Within GGA-PBEsol, Co2 Ni3 Pd2 [Cm] (sheared by +3% between the [010] and [100] axes) is found to have a net spin moment of 0.90 μB per atom. Within HSE06, Hg1 Mn1 Zn3 Zr1 [R3m] (+1.6% axial strain in the [0001] direction) is found to have a net spin moment of 0.32 μB per atom. CuFeO2 [P63/mmc] (spins parallel) was studied in HSE06, where its net spin moment equals 0.25 μB per atom. Measurements on CuFeO2 (delafossite, rhombohedral, R-3m) find a saturation moment per atom of 1.25 μB (powder, in a saturating field, 8 K, pulsed-field magnetization). Ge1 Mn7 [Fm-3m] was studied in AM05, where its net spin moment equals 2.85 μB per atom.